{"compound": "ErGePt", "space_group": "Pnma, No. 62", "method": "r2SCAN", "room-temperature resistivity [uOhm cm]": 32.8}
{"compound": "Cu5PZn", "space_group": "P4/mmm, No. 123", "method": "r2SCAN", "room-temperature resistivity [uOhm cm]": 10.2}
{"compound": "Cu2Se3", "space_group": "Pmma, No. 51", "method": "r2SCAN", "room-temperature resistivity [uOhm cm]": 68.7}
{"compound": "Pt6TbZr", "space_group": "P4/mmm, No. 123", "method": "PBEsol", "room-temperature resistivity [uOhm cm]": 10.7}
{"compound": "IrScSi", "space_group": "Pnma, No. 62", "method": "PBEsol", "room-temperature resistivity [uOhm cm]": 68.8}
{"compound": "GeIn3O6", "space_group": "Cmc21, No. 36", "method": "r2SCAN", "room-temperature resistivity [uOhm cm]": 31.6}
{"compound": "InLa2Pd2", "space_group": "P4/mbm, No. 127", "method": "PBEsol", "room-temperature resistivity [uOhm cm]": 53.2}
{"compound": "AsCu3Se4", "space_group": "I-42m, No. 121", "method": "r2SCAN", "room-temperature resistivity [uOhm cm]": 70.3}
{"compound": "Li3Pd4Sn11", "space_group": "Amm2, No. 38", "method": "r2SCAN", "room-temperature resistivity [uOhm cm]": 41.6}
{"compound": "GeHf2", "space_group": "I4/mcm, No. 140", "method": "r2SCAN", "room-temperature resistivity [uOhm cm]": 23.0, "expt.": "resistivity = 40 μΩ cm (polycrystal, 293 K, four-probe)"}
{"compound": "P2SSc3", "space_group": "Immm, No. 71", "method": "r2SCAN", "room-temperature resistivity [uOhm cm]": 13.9}
{"compound": "HfNTi", "space_group": "Cmmm, No. 65", "method": "r2SCAN", "room-temperature resistivity [uOhm cm]": 30.9}
{"compound": "AgIn4Sr", "space_group": "Cmcm, No. 63", "method": "r2SCAN", "room-temperature resistivity [uOhm cm]": 28.7}
{"compound": "Y4N3", "space_group": "R-3m", "method": "PBEsol", "room-temperature resistivity [uOhm cm]": 23.3}
{"compound": "B6Nb3Ti2", "space_group": "Cmmm, No. 65", "method": "PBEsol", "room-temperature resistivity [uOhm cm]": 11.2}
{"compound": "Cu4Ge4Sm3", "space_group": "Immm, No. 71", "method": "r2SCAN", "room-temperature resistivity [uOhm cm]": 24.0}
{"compound": "AsSc4Se3", "space_group": "Pm-3m, No. 221", "method": "r2SCAN", "room-temperature resistivity [uOhm cm]": 30.5}
{"compound": "Al2Si2Y", "space_group": "P-3m1, No. 164", "method": "r2SCAN", "room-temperature resistivity [uOhm cm]": 15.0}
{"compound": "C2InZr4", "space_group": "Cmcm, No. 63", "method": "r2SCAN", "room-temperature resistivity [uOhm cm]": 40.1}
{"compound": "BiSc2O2", "space_group": "I4/mmm", "method": "PBEsol", "room-temperature resistivity [uOhm cm]": 35.0}
{"compound": "Ga4Ni3Pt", "space_group": "R3, No. 146", "method": "r2SCAN", "room-temperature resistivity [uOhm cm]": 23.5}
{"compound": "B2C2Y", "space_group": "P4/mbm, No. 127", "method": "PBEsol", "room-temperature resistivity [uOhm cm]": 14.7}
{"compound": "HfN3Ti2", "space_group": "Immm, No. 71", "method": "r2SCAN", "room-temperature resistivity [uOhm cm]": 23.1}
{"compound": "neodymium diantimonide (NdSb2)", "space_group": "Cmce, No. 64", "method": "r2SCAN", "room-temperature resistivity [uOhm cm]": 40.3}